Computed values

revPBE+D3(BJ) run on CdCl2 [R-3m], sheet, 2 layers finished: VBM depth below vacuum = 7.92 eV
LDA run on AlBN₂ [P3m1], (112̄0)-oriented surface, film 7.1 angstroms in thickness finished: VBM depth below vacuum = 5.27 eV
GGA-PBE run on rutile tin dioxide, (100)-oriented surface, film 12.0 angstroms in thickness finished: VBM depth below vacuum = 8.00 eV [measured: SnO2 (rutile, P42/mnm): ionisation energy = 8.5 eV]
GGA-PBE run on InAuSe₂, two-dimensional (2D) nanosheet (remark: doubtful) finished: VBM depth below vacuum = 4.64 eV